With r2SCAN, we obtain for matlockite-type SrClF a cell parameter a of 4.122 Å and a c lattice constant of 6.982 Å. Experimentally, it has a = 4.126 Å (PbFCl type).

Calculations on B2 HoRh with r2SCANh yield a cell parameter a of 3.375 Å. In the lab, it shows a = 3.387 Å (CsCl type).

With r2SCAN+D3, we obtain for barringerite (Fe2P) a cell parameter a of 5.759 Å and a c lattice constant of 3.384 Å. When Fe2P (P-62m) is measured, a = 5.864, c = 3.46 Å (C22 type, X-ray diffraction).

With B3LYP, we obtain for BaHgSe2 in Pmc21 a cell parameter a of 4.478 Å, a length of lattice vector b of 15.433 Å and a c lattice constant of 7.857 Å. As measured, it has a = 4.358, b = 14.881, c = 7.59 Å (153 K, diffraction, on the paper's own axes).

Calculations on AlB2-type CrB2 with BEEF-vdW yield a cell parameter a of 2.961 Å and a c lattice constant of 3.060 Å. When CrB2 (P6/mmm) is measured, a = 2.969 Å (hexagonal).

Calculations on chalcopyrite CuInTe2 with SCAN yield a cell parameter a of 6.209 Å and a c lattice constant of 12.382 Å. In experiments on it, a = 6.179, c = 12.36 Å.

Calculations on Pd2HfGa in Fm-3m with HSE06 yield a cell parameter a of 6.387 Å.

Calculations on B2 YRh in Pm-3m with LDA yield a cell parameter a of 3.351 Å. When it is measured, a = 3.407 Å (experimental lattice constant quoted from Seipler et al.).

With MS2, we obtain for ZnBr2 in I41/acd a cell parameter a of 12.044 Å and a c lattice constant of 21.318 Å. In the lab, it shows a = 11.434, c = 21.8 Å.

With r2SCAN0, we obtain for Na2In2GeS6 in Cc a cell parameter a of 12.124 Å, a length of lattice vector b of 7.906 Å, a c lattice constant of 12.351 Å and a beta of 108.62 °. When it is measured, a = 12.165, b = 7.821, c = 12.236 Å (single crystal, 293 K, single-crystal X-ray diffraction, on the paper's own axes).

With revTPSS, we obtain for La5Ge3 in P63/mcm a cell parameter a of 8.984 Å and a c lattice constant of 6.794 Å. When it is measured, a = 8.941, c = 6.878 Å.

With vdW-DF3-opt2, we obtain for CaMn2O4 in Pbcm a cell parameter a of 3.165 Å, a length of lattice vector b of 9.871 Å and a c lattice constant of 9.649 Å. In experiments on it, a = 3.127, b = 9.899, c = 9.627 Å (2 K, diffraction, on the paper's own axes).

Calculations on ScAu2 in I4/mmm with HSE06+D3 yield a cell parameter a of 3.468 Å and a c lattice constant of 8.669 Å. Experimentally, it has a = 3.508, c = 8.725 Å (MoSi2 type).

With r2SCAN, we obtain for InBr in Cmcm a cell parameter a of 4.576 Å, a length of lattice vector b of 12.423 Å and a c lattice constant of 4.579 Å. As measured, it has a = 4.46, b = 12.39, c = 4.73 Å (diffraction, on the paper's own axes).

With LAK, we obtain for perovskite KCoF3 in Pm-3m a cell parameter a of 4.071 Å. Experiment gives KCoF3 (Pm-3m) a = 4.069 Å (perovskite).

With r2SCAN+rVV10, we obtain for Cs2MgGe3Se8 in P212121 a cell parameter a of 7.677 Å, a length of lattice vector b of 12.608 Å and a c lattice constant of 17.796 Å. In experiments on it, a = 7.663, b = 12.724, c = 17.772 Å (293 K, diffraction, on the paper's own axes).

Calculations on rock salt NaH with r2SCAN+D4 yield a cell parameter a of 4.781 Å. Measurements on it find a = 4.897 Å (NaCl type).

With r2SCAN, we obtain for NiO in Fm-3m a cell parameter a of 4.163 Å. In the lab, it shows a = 4.18 Å.

With PBE, we obtain for antifluorite Li2Te in Fm-3m a cell parameter a of 6.523 Å. As measured, it has a = 6.517 Å (antifluorite).

With BEEF-vdW, we obtain for CrP4 in C2/c a cell parameter a of 5.208 Å, a length of lattice vector b of 10.790 Å, a c lattice constant of 5.773 Å and a beta of 110.62 °. In experiments on it, a = 5.192, b = 10.761, c = 5.77 Å (powder X-ray diffraction, on the paper's own axes).

With r2SCAN+rVV10, we obtain for spinel CdCr2Se4 in Fd-3m a cell parameter a of 10.761 Å. In experiments on CdCr2Se4 (Fd-3m), a = 10.721 Å (spinel).

Calculations on beta-CdTeO3 in Pnma with SCAN yield a cell parameter a of 7.461 Å, a length of lattice vector b of 14.514 Å and a c lattice constant of 11.052 Å. In experiments on it, a = 7.458, b = 14.522, c = 11.046 Å (293 K, diffraction, on the paper's own axes).

With revPBE+D3, we obtain for monticellite (CaMgSiO4) a cell parameter a of 11.074 Å, a length of lattice vector b of 6.378 Å and a c lattice constant of 4.830 Å. As measured, it has a = 11.105, b = 6.381, c = 4.821 Å (diffraction, on the paper's own axes).

With RPBE, we obtain for cubic CsPbCl3 a cell parameter a of 5.859 Å. Experimentally, it has a = 5.61 Å (cubic perovskite).

With rVV10, we obtain for Ba2NiWO6 in Fm-3m a cell parameter a of 8.153 Å. Measurements on Ba2NiWO6 (Fm-3m) find a = 8.075 Å (polycrystal, powder X-ray diffraction).

With PBE0, we obtain for BiVO2(SeO3)2 in P21/c a cell parameter a of 6.957 Å, a length of lattice vector b of 7.189 Å, a c lattice constant of 27.596 Å and a beta of 89.08 °.

Calculations on srebrodolskite (Ca2Fe2O5) with vdW-DF3-opt2 yield a cell parameter a of 5.416 Å, a length of lattice vector b of 14.676 Å and a c lattice constant of 5.535 Å. In the lab, it shows a = 5.425, b = 14.769, c = 5.598 Å (diffraction, on the paper's own axes).

Calculations on Zn2MoO4(SeO3) in P21 with LDA yield a cell parameter a of 5.077 Å, a length of lattice vector b of 8.112 Å, a c lattice constant of 7.061 Å and a beta of 98.81 °.

Calculations on D03 Mn3Si with PBE yield a cell parameter a of 5.642 Å. In the lab, it shows a = 5.722 Å (cubic DO3 (ordered Fe3Al type), powder X-ray diffraction).

Calculations on NiAs-type PtSn in P63/mmc with r2SCAN0 yield a cell parameter a of 4.100 Å and a c lattice constant of 5.451 Å. Experiment gives it a = 4.111, c = 5.446 Å (niggliite).

Calculations on D024 HfPd3 with vdW-DF-cx yield a cell parameter a of 5.591 Å and a c lattice constant of 9.170 Å. As measured, it has a = 5.595, c = 9.192 Å (DO24).

With vdW-DF-cx, we obtain for HfAg in P4/nmm a cell parameter a of 3.397 Å and a c lattice constant of 6.529 Å.